matlockite-type SrFCl [P4/nmm] was studied in DFT (PBEsol), where its bulk modulus B equals 54 GPa. Measurements on SrFCl (P4/nmm) find a bulk modulus of 61 GPa.

CsCl-type HfRu was studied in DFT-LDA, where its bulk modulus B equals 227 GPa.

Within DFT (PBEsol), zinc-blende BP [F-43m] is found to have a bulk modulus B of 169 GPa. When it is measured, the bulk modulus is 174 GPa (zinc blende, powder, 300 K, XRD in diamond anvil cell).

Within PET-OMAD-S (machine-learned potential), Cd1 Pb2 S3 [P-3m1] is found to have a bulk modulus B of 62 GPa.

ZB InP was studied in PET-OMAD-S (machine-learned potential), where its bulk modulus B equals 63 GPa. Experimentally, InP (F-43m) has a bulk modulus of 71 GPa (from measured elastic constants).

NiAs-type ScTe [P63/mmc] was studied in PW91, where its bulk modulus B equals 63 GPa.

C2 Hf2 N1 Nb1 [I4mm] was studied in DFT (PBEsol), where its bulk modulus B equals 286 GPa.

NiCu2In [F-43m] was studied in MACE-MPA-0 (machine-learned potential), where its bulk modulus B equals 126 GPa.

wurtzite InAs [P63mc] was studied in DFT (PBEsol), where its bulk modulus B equals 55 GPa. Experiment gives InAs (zincblende, F-43m) a bulk modulus of 60 GPa.

rock-salt TiC was studied in DFT (r2SCAN), where its bulk modulus B equals 263 GPa. Experimentally, it has a bulk modulus of 240 GPa.

Within PET-OMAD-S (machine-learned potential), ordered Sn0.875Si0.125 [P-43m] is found to have a bulk modulus B of 44 GPa.

K1 Li1 Se1 [P4/nmm] was studied in DFT (PBEsol), where its bulk modulus B equals 26 GPa.

NbGa2 [P6/mmm] was studied in DFT (PBEsol), where its bulk modulus B equals 144 GPa.

BN [F-43m] was studied in rev-vdW-DF2, where its bulk modulus B equals 375 GPa. As measured, it has a bulk modulus of 382 GPa (zincblende, angle-dispersive XRD).

La3 Sr1 [Pm-3m] was studied in PET-OMAD-S (machine-learned potential), where its bulk modulus B equals 21 GPa.

Within PBEsol+D3(BJ), Mg1 O2 Sr1 [P4/mmm] is found to have a bulk modulus B of 118 GPa.